DFT results

[rigid-ion Morse (force field)] ZrGeSi₂O₈ (C2): lowest zone-center optical phonon frequency (negative if imaginary) = 74.60 1/cm
[PET-OMat-S (machine-learned potential)] TaTi4N5 (P-6m2): lowest zone-center optical phonon frequency (negative if imaginary) = 89.79 1/cm
[MACE-MPA-0 (machine-learned potential)] MoCrN₂ (P3̄m1): elastic stiffness coefficient c44 = 196.8 GPa
[GFN1-xTB (tight binding)] rock-salt lead(II) selenide (Fm3̄m), +1.6% uniaxial strain along [110]: cell volume per atom = 26 Å^3/atom [measured: unstrained PbSe (Fm-3m): volume 28.45 Å³/atom (120 K, diffraction)]
[GW (G0W0 from PBE)] ZnCd₂S₂Se (P3m1): computed bandgap = 1.3 eV
[HSE06@PBE] Zn₅CdO₆ (P3m1), -1.5% biaxial strain in the (0001) plane, other dimensions held: computed smallest valence-to-conduction band gap at the same k-point = 1.723 eV
[DFT (LDA)] Mo₂Te₃S, 2D sheet, +1.2% biaxial strain in its plane: computed bandgap = 1.1 eV
[DFT-PBEsol] cubic trilithium bismuthide, -1.5% uniaxial strain along [111]: a-axis lattice constant = 6.613 Å, ρ_calc = 5.280 g/cm3, mean nearest-neighbour distance = 2.834 Å, minimum first-shell distance around Li = 2.833 Å, distance from lithium to the furthest atom in its first coordination sphere = 2.873 Å, average strain perpendicular to the loading direction = 0.014 % [measured: unstrained Li3Bi (Fm-3m): density 5.06 g/cm³; unstrained Li3Bi (cubic, Fm-3m): a = 6.708 Å]
[MACE-MPA-0 (machine-learned potential)] Cd₅SSe₄ (R3m): Hill-averaged shear modulus G_H = 12.83 GPa, E_VRH = 34.82 GPa, elastic stiffness coefficient c11 = 62.32 GPa, elastic stiffness coefficient c12 = 31.61 GPa, elastic stiffness coefficient c13 = 27.53 GPa, elastic stiffness coefficient c33 = 67.76 GPa
[GFN1-xTB (tight binding)] Mo3ReS8 (Imm2): density of states within about 0.4 eV of the Fermi energy = 0.240 states/eV per atom
[SevenNet-l3i5 (machine-learned potential)] Mg4SnZnO6 (P2/m), at 2 GPa: cell volume per atom = 11 Å^3/atom
[rVV10] Al2NI (P-6m2): cell volume per atom = 22 Å^3/atom